Calculations on C7H7BrN2S [P-1, #2] (at 1 GPa) with optPBE-vdW yield a volume of 11.3 Å³ per atom. When C7H7BrN2S (P-1) at ambient pressure is measured, the volume is 11.90 Å³/atom (100 K, diffraction).